DFT results

HSEsol predicts that C2N2Te3 [Pnma] (+2.4% biaxial strain in the (100) plane) has a calculated band gap of 2.30 eV.

HSE06 gives AgIn$_3$As$_2$S$_2$ [P$\bar{4}$m2] a calculated band gap of 0.74 eV.

LAK predicts that Sn$_3$NO$_4$F$_3$ [R3] has a calculated band gap of 2.04 eV.

LDA gives BaSr$_2$CaSb$_2$O [I4mm] a calculated band gap of 0.85 eV.

LDA predicts that In3GaTe4 [Pmmm] (-2.4% uniaxial strain along [010], other dimensions held) has a calculated band gap of 0.00 eV.

HSEsol+SOC predicts that Nb3Mo3PbGe [R3] (+2% uniaxial strain along [0001]) has a calculated band gap of 0.00 eV.

PBEsol+DMFT predicts that Fe$_6$SiC$_2$F$_6$ [P$\bar{3}$1m] has a calculated band gap of 0.00 eV.

LDA predicts that HfZr$_2$GeS$_8$ [C222] has a calculated band gap of 0.35 eV.

MS-PBEl predicts that MgZrRuRh [P$\bar{4}$2m] has a calculated band gap of 0.00 eV.

GW (G0W0 from r2SCAN) predicts that CZTS (Cu$_2$ZnSnS$_4$) [Fmm2] has a calculated band gap of 0.55 eV.

AM05 gives Nb2SeS [Cm] (+1% biaxial strain in the (001) plane) a calculated band gap of 0.00 eV.

HSE06 gives Cd5S4Te [I-4] a calculated band gap of 1.87 eV. Measurements on CdS0.8Te0.2 (alloy, wurtzite, P63mc) find an optical gap of 2.0 eV (film, direct allowed transition, optical transmission).

PBE0 gives Mg$_2$CuInS$_4$ [I$\bar{4}$2m] a calculated band gap of 3.16 eV.

r²SCAN predicts that ordered Hf$_{0.25}$Ti$_{0.75}$Se$_2$ [C2/m] has a calculated band gap of 0.00 eV.

PBEsol gives LiYbTe2 [R-3m] (remark: 4f levels left out) a calculated band gap of 0.82 eV.

WC gives Zn$_2$AlNO$_2$ [Cmc2$_1$] a calculated band gap of 1.77 eV.

r²SCAN predicts that VFe3 [Pm-3n] (remark: doubtful) has a calculated band gap of 0.00 eV.

vdW-DF-C09 gives orthorhombic RuPtCu₂Al₂ [Fmm2] a calculated band gap of 0.00 eV.

PBEsol predicts that RbCdCO3F [P-6m2] (on the lattice of KCdCO3F) has a calculated band gap of 1.85 eV. When unstrained RbCdCO3F (P-6m2) is measured, the optical gap is 5.05 eV (powder, diffuse reflectance).

OFR2 predicts that U$_2$Nb [P6/mmm] has a calculated band gap of 0.00 eV.

HSE06 gives Ba$_2$ZnBi$_2$ [Ibam] (ε_[010] = -1.2%, uniaxial) a calculated band gap of 0.53 eV.

AM05 predicts that MoNi$_2$Ag [P4/mmm] has a calculated band gap of 0.00 eV.

CAM-B3LYP gives chalcopyrite magnesium silicon arsenide [I$\bar{4}$2d] (+1.5% shear, axes [100] and [001]) a calculated band gap of 4.46 eV. Measurements on unstrained MgSiAs2 (I-42d) find a band gap of 1.83 eV.

HSE06 predicts that SrZn$_2$PbTe$_4$ [P2/m] (remark: doubtful: the gap is so narrow that the bands may be crossed or inverted) has a calculated band gap of 0.13 eV.

HSEsol predicts that C28F14O6 [P21/c] has a calculated band gap of 1.63 eV.

HSE06 predicts that TaSn$_4$S$_8$Se$_2$ [P3m1] has a calculated band gap of 0.00 eV.

PBEsol gives Mg3Cd2Zn3Se8 [Cm] (at 12 GPa) a calculated band gap of 1.46 eV.

HSE06+D3(BJ) gives HfTaSnS6 [Cm] (on the lattice of HfVSnS6) a calculated band gap of 0.00 eV.

HSE06 predicts that ScZr2Au3Al3 [Amm2] (-1% biaxial strain in the (001) plane) has a calculated band gap of 0.00 eV.

r2SCAN+rVV10 gives beta-tin selenide (biaxial ε$_∥$ = +3%, (001) plane) a calculated band gap of 0.24 eV. In experiments on unstrained SnSe (orthorhombic (GeS-type, Pnma)), the band gap is 0.89 eV (single crystal, 300 K, optical absorption).

PBEsol+DMFT gives V$_2$GaS$_4$ [I4$_1$/amd] (ε_[110] = -2%, uniaxial) a calculated band gap of 0.00 eV.

B3LYP predicts that Cd$_2$HgS$_2$Te [Cm] has a calculated band gap of 1.16 eV.